Simulation summary

With rev-vdW-DF2, we obtain for rhombohedral Ge2InSbTe5 (R3m) a V/N of 30.1 Å3/atom. In the lab, unstrained BP (F-43m) shows a volume of 11.68 Å³/atom (diffraction). With GGA-PBEsol, we obtain for zinc-blende BP (F-43m) (+1.5% biaxial strain in the (001) plane) a V/N of 11.8 Å3/atom. Calculations on YP2 (P6/mmm) with r²SCAN yield a V/N of 18.7 Å3/atom. With PET-OMat-S (machine-learned potential), we obtain for orthorhombic NbWSi4 (Amm2) (+0.75% biaxial strain in the (010) plane) a V/N of 14.6 Å3/atom.